First-principles data

orthorhombic KCNS(010) slab, 9.9 Å film by r2SCAN -> calculated energy gap 4.73 eV
MoSSe [P6_3mc] by LDA -> calculated energy gap 0.61 eV; vs experiment: MoSSe (P3m1): band gap 1.96 eV (film, 1 layer, 13 K, scanning tunnelling spectroscopy)
PdAgCuIn(11-20) slab [P3m1], 6.1 Å film by PW91 -> calculated energy gap 0.00 eV
yttrium tantalate (YTaO4) [I-4m2] by HSE06 -> calculated energy gap 3.93 eV; vs experiment: YTaO4 (P2/c): optical gap 5.1 eV (at an unstated temperature, from absorption and luminescence, on a powder)
ScInAl2N4 [P3m1] by HSE06 -> calculated energy gap 2.70 eV
HfZr3Pt4Ge4 [P-43m] by PBE -> calculated energy gap 1.23 eV
HfSSe [P3m1], 2D slab, 1 layer by HSE06@PBE -> calculated energy gap 1.56 eV
TaNbP2(010) slab [Cm], 5.0 Å film by HSE06 -> calculated energy gap 0.00 eV